Simulation summary

[r2SCAN, from the Fermi surface] SrPd6Al4 (P-6m2): ⟨ωp⟩ = 3.86 eV
[r²SCAN] AlB2-type ThNi2: atomic volume = 18.1 Å3/atom; vs lab value: volume 17.47 Å³/atom (diffraction)
[HSE06+D3] Ag2HgGeTe2Se2 (C2): theoretical VBM–CBM gap = 0.65 eV
[r²SCAN] Ti7Nb(CO3)16 (P-1): crystal density = 2.70 g cm⁻³, decomposition energy ΔEd (compound minus competing phases) = 58 meV per atom, cohesive energy (E_coh) = 6.08 eV/atom, DOS(EF) = 0.09 per eV per atom
[r2SCAN+rVV10] Cs3Ta(O2)4 (cesium tetraperoxotantalate) (I-42m): crystal density = 5.31 g cm⁻³, decomposition energy ΔEd (compound minus competing phases) = 93 meV per atom, cohesive energy (E_coh) = 4.42 eV/atom
[r2SCAN+U+rVV10] Mg4VO5 (C2/m): crystal density = 4.03 g cm⁻³, decomposition energy ΔEd (compound minus competing phases) = 3 meV per atom
[r²SCAN] FeCoGa4 (I4/mmm): elastic shear modulus = 70 GPa, Young's modulus = 173 GPa
[r2SCAN+U] Li3Mn3Ti2O10(11-2) slab (P-1): adsorption energy of atomic hydrogen on a surface anion = -2.00 eV
[r²SCAN] Zr2Ni2GaSb (I-42d): crystal density = 7.55 g cm⁻³, decomposition energy ΔEd (compound minus competing phases) = -84 meV per atom, cohesive energy (E_coh) = 5.12 eV/atom
[r2SCAN, against HSE06's band edges] Zn8Se7S (F-43m), Ge on S's site: position of the defect's donor level below E_CBM = 1.73 eV
[r2SCAN+rVV10] ZnAu2F8(010) slab (P2_1/c): ionisation energy = 8.77 eV
[r2SCAN+rVV10] Hf2VTe2 (I4/mmm): total magnetic moment per atom = 0.00 μB per atom
[r2SCAN+rVV10] 1T-VSe2 (P-3m1) (remark: the magnetic order is undecided): maximum local magnetic moment = 1.23 Bohr magnetons, saturation magnetization = 0.20 T, abs((N_↑ − N_↓)/(N_↑ + N_↓)) at EF = 83 %, energy advantage of parallel spin alignment over the best alternative arrangement = 3 meV per magnetic atom
[HSE06 (on a learned potential's structures, which DFT didn't relax again where its forces were small, with any size correction from that potential's own relaxations, and in HSE06's lattice)] SrV4O10 (P-1) (remark: here with no correction for the supercell's size): Em (Cu_i, lowest-barrier path, HSE06) = 0.694 eV
[r²SCAN] Pd6B (C2/c), (101) surface: surface energy σ = 1.63 J m-2
[r2SCAN+rVV10] La3In4Ge(101) slab (I4/mcm): work function φ = 3.59 eV